Experimentally, IrSi (Pnma) has a volume of 13.99 Å³/atom (diffraction). With PBE+rVV10L, we obtain for MnP-type iridium monosilicide (Pnma) a V/N of 14.3 Å3/atom.